mBEEF run on MnCo4Al2In [Pmmm] finished: N(E) within ~0.2 eV of EF = 0.480 states/eV per atom, spin polarisation in the vicinity of the Fermi level = 26.89 %, highest spin moment of any atom = 3.321 Bohr magnetons
rVV10 run on C8H9NTe [P-1] finished: softest optical mode frequency at q = 0 (negative if unstable) = 41.43 cm⁻¹
MGGAC run on trigonal Rb2CuNiCl6 (rubidium copper nickel chloride) [P-3m1, No. 164] finished: spin polarisation in the vicinity of the Fermi level = -100 %, highest spin moment of any atom = 1.650 Bohr magnetons
r2SCAN+D3(BJ) run on In3GaSe4 [R3m], -1% biaxial strain in the (0001) plane finished: strain energy per atom = 1.701 meV per atom, mean in-plane normal stress in the tension-positive convention = -0.946 GPa
r²SCAN run on orthorhombic InGa4P2As3 [Imm2, No. 44] finished: V/N = 22.7 Å³ per atom
r²SCAN run on NiPtF6 [P312] finished: CBM effective mass = 1.87 mₑ
r²SCAN run on monoclinic Nb4Ni3Rh5 intermetallic [Pm, No. 6] finished: ρ = 10.21 g/cc, average distance from each atom to its closest neighbor = 2.506 Å, length of lattice vector a = 4.846 Å, lattice parameter b = 8.226 Å, cell parameter along the c axis = 4.912 Å, lattice angle β of the conventional cell = 118.1 deg
r²SCAN run on monoclinic Sc2Ga2SnO8 (scandium gallium tin oxide) [C2/m, No. 12] finished: ρ = 5.192 g/cc, average distance from each atom to its closest neighbor = 1.990 Å, length of lattice vector a = 11.26 Å, lattice parameter b = 3.112 Å, cell parameter along the c axis = 10.22 Å, lattice angle β of the conventional cell = 121.8 deg
TPSS run on triclinic Mg4Sn3GeAs8 [P1, No. 1] (remark: doubtful: it includes the strain energy of another functional's geometry) finished: heat of formation = -0.33 eV atom⁻¹
GGA-PBEsol run on cubic CuSnSb (copper tin antimonide) [F-43m, No. 216] finished: softest optical mode frequency at q = 0 (negative if unstable) = 94.01 cm⁻¹
GGA-PBEsol run on orthorhombic silver aluminium oxide [Pna2_1, No. 33] finished: heat of formation = -1.92 eV atom⁻¹
HSE06 run on 2H-indium monoarsenide, sheared by +6.75% between the [0001] and [1-100] axes finished: theoretical electronic band gap = 0.32 eV [expt.: InAs (wurtzite, P63mc): band gap 0.48 eV (nanostructure, 10 K, polarized photocurrent spectroscopy)]
GGA-PBEsol run on rhombohedral Al4N2PAs [R3m, No. 160], biaxial ε∥ = +1.2%, (11-20) plane finished: V/N = 15.6 Å³ per atom
HSE06 run on monoclinic ordered Ta1.5Nb0.5O5 [Cm, No. 8], biaxial ε∥ = +1.6%, (001) plane finished: length of lattice vector a = 7.788 Å, lattice parameter b = 7.817 Å, cell parameter along the c axis = 6.738 Å, ρ = 6.731 g/cc, average distance from each atom to its closest neighbor = 1.938 Å, distance from oxygen to the closest atom in its first coordination shell = 1.862 Å
GGA-PBEsol run on orthorhombic NiFe3O6 (nickel iron oxide) [Cmmm, No. 65], -4.5% strain along the [001] axis, no transverse cell relaxation finished: net spin moment = 0.24 Bohr magnetons per atom
B3LYP run on rutile (titanium(IV) oxide) finished: theoretical lowest direct band-gap energy E_dir = 3.594 eV [expt.: smallest direct gap 3.2 eV (rutile)]
GGA-PBEsol run on rhombohedral Ag4Al intermetallic [R-3m, No. 166] finished: V/N = 16.4 Å³ per atom
r²SCAN run on cubic Cr6AlP (chromium aluminum phosphide) [Pm-3, No. 200] finished: Poisson's ratio νH in the Hill approximation = 0.242, longitudinal wave velocity of the polycrystalline aggregate = 8.232 km/s, vt (polycrystal) = 4.802 km/s, Debye temperature from elastic constants = 705.9 K
HSE06+D3(BJ) run on C4Te6 [P21/c] finished: theoretical electronic band gap = 0.94 eV
HISS run on orthorhombic MnAu2Al intermetallic [Pmmm, No. 47], fixed MnAu2Ga cell finished: N(E) within ~0.4 eV of EF = 0.263 states/eV per atom, highest spin moment of any atom = 4.465 Bohr magnetons
LDA run on Mn2Pt3Al [P4mm] (remark: doubtful: it includes the strain energy of another functional's geometry) finished: heat of formation = -0.27 eV atom⁻¹
revPBE0 run on K2Sn4SeS7 [P1] finished: theoretical electronic band gap = 3.31 eV
BLYP run on rhombohedral TlInB2O6 [R-3, No. 148], biaxial ε∥ = -3%, (11-20) plane finished: theoretical electronic band gap = 1.80 eV
LAK run on monoclinic CsTiSe2 (cesium titanium selenide) [C2/c, No. 15], under biaxial strain of -3% in the (100) plane, other dimensions fixed finished: highest spin moment of any atom = 0.882 Bohr magnetons